First-principles data

We ran DFT-PBEsol on tetragonal MoO2 and found that its net magnetization is 0.6 μB per atom.
We ran HSE03 on CdMnSe2 in P3m1, No. 156 (remark: not the ground state) and found that its net magnetization is 1.2 μB per atom.
When MnPd2Ni in Pmm2, No. 25 is calculated with DFT-PBE, the net magnetization is 1.1 μB per atom.
We ran DFT-PBE on CoMn in Cmmm, No. 65 (at 6 GPa) and found that its net magnetization is 1.6 μB per atom.
We ran PBEsol+U on YTiSi in P4/nmm, No. 129 and found that its net magnetization is 0.0 μB per atom.
When MnZrO3 in R-3, No. 148 is calculated with AM05, the net magnetization is 0.0 μB per atom.
When a sheet of CrSiTe3 is calculated with DFT-HSE06, the net magnetization is 0.6 μB per atom.
When SmYO2F2 in R3m is calculated with DFT-PBEsol, the net magnetization is 0.8 μB per atom.
We ran PBEsol+U on LiCoF4 in P2_1/c, No. 14 (remark: not the ground state) and found that its net magnetization is 0.7 μB per atom.
We ran BLYP on Sr2MgReO6 in Fm-3m, No. 225 (at 20 GPa) and found that its net magnetization is 0.0 μB per atom.
We ran DFT-PBEsol on CaTiCo10 in P6/mmm, No. 191 (-4.5% biaxial strain in the (0001) plane) (remark: doubtful) and found that its net magnetization is 1.1 μB per atom.
When Fe6PtNi in P4/mmm, No. 123 is calculated with DFT-PBE, the net magnetization is 2.2 μB per atom.
When CoNi2GeAl2 in P4mm, No. 99 (-2.4% uniaxial strain along [110]) is calculated with DFT-PBE, the net magnetization is 0.1 μB per atom.
Experimentally, NiFe (alloy, Fm-3m) has a saturation moment per atom of 1.64 μB (magnetic induction). We ran DFT (LDA) on L10 NiFe in P4/mmm, No. 123 and found that its net magnetization is 1.5 μB per atom.
When LaCrGe2 in Cmcm, No. 63 (+1.12% shear strain between [100] and [001]) is calculated with WC, the net magnetization is 0.9 μB per atom.
We ran PBEsol+U on CaCoSi2O6 in C2/c (+2% uniaxial strain along [010], other dimensions held) and found that its net magnetization is 0.3 μB per atom.